formula	symmetry	system	functional	remark	result	measured
CaAgPb2	P4/nmm	-	DFT-HSE06	without LO-TO splitting	top zone-centre optical mode 166 cm⁻¹	-
ordered LaP₀.₅As₀.₅	P4/mmm	-	DFT-r2SCAN	-	arithmetic mean of the Voigt and Reuss shear moduli 45.84 GPa; Young's modulus (Voigt–Reuss–Hill average) 113.7 GPa; stiffness matrix element C11 130.5 GPa; stiffness matrix element C12 60.25 GPa; stiffness matrix element C13 27.73 GPa; stiffness matrix element C33 163.7 GPa	-
InCrGaF₆	C2	-	DFT-PBEsol	-	average volume per atom 16.5 Å3/atom	-
ordered GeZr₀.₅Ti₀.₅O₃	Pm	-	MS1	-	average volume per atom 13.5 Å3/atom	-
ordered Mg₀.₅Hg₀.₅S₀.₇₅Te₀.₂₅	Pmmm	-	SevenNet-l3i5 (machine-learned potential)	-	min. optical phonon freq. at Γ (imag. as negative) -99.70 cm⁻¹	-
Fe₆InSb	P4/mmm	+1.2% biaxial strain in the (001) plane	PET-OMat-S (machine-learned potential)	-	average volume per atom 13.9 Å3/atom	-
AsSbSTe₂	Cm	-	DFT-PBEsol	-	volumetric mass density 6.057 g/cm³; mean nearest-neighbour distance 2.669 Å; a-axis lattice constant 17.98 Å; b-axis length 4.037 Å; cell parameter along the c axis 7.383 Å; conventional unit cell angle β 98.04 deg	-
cubic SrSnO₃	Pm3̄m	-	HSE03	doubtful	harmonic mean of the directional hole effective masses 1.007 m_e	-
Sn₂TeSe₆	P3̄1m	-	DFT (LDA)	doubtful: it includes the strain energy of another functional's geometry	formation energy per atom -0.22 eV/atom	-
B₄SbAsP₂	Pm	+1.5% shear strain between [010] and [001]	GFN1-xTB (tight binding)	-	m_e* 0.53 m_e	-
ordered Hf₀.₅Zr₀.₅IrCoPb	P4̄m2	-	DFT-PBEsol	-	volumetric mass density 14.79 g/cm³; mean nearest-neighbour distance 2.785 Å; a-axis lattice constant 4.364 Å; cell parameter along the c axis 6.995 Å; mean bond length between the Pb site and its 8 nearest neighbours 2.796 Å	-
hcp Al	-	+0.8% uniaxial strain along [0001]	DFT (LDA)	doubtful: the k-mesh, or the interpolation on it, may be too coarse	average volume per atom 16.0 Å3/atom	unstrained Al (Fm-3m): volume = 16.41 Å³/atom (diffraction)
C₂H₇N₃O₂	P1̄	at 4 GPa	MS1	-	harmonic mean of the directional hole effective masses 2.768 m_e	-
BaCaPCl	R3m	-	DFT-r2SCAN	-	m_e* 0.51 m_e	-
La₃BiSe₂	P3̄m1	+1% biaxial strain in the (0001) plane	PET-OMAD-S (machine-learned potential)	-	E_strain 1.010 meV per atom; direction-averaged in-plane stress σ_ip (positive for tension) 0.477 GPa	-
La₆GeTe₃S₂	C2/m	+2.4% uniaxial strain along [010], other dimensions held	DFT-PBEsol	-	average DOS within approximately ±0.4 eV of the Fermi level 0.494 states/eV per atom; E_strain 5.645 meV per atom; uniaxial stress σ (positive in tension) 2.492 GPa	-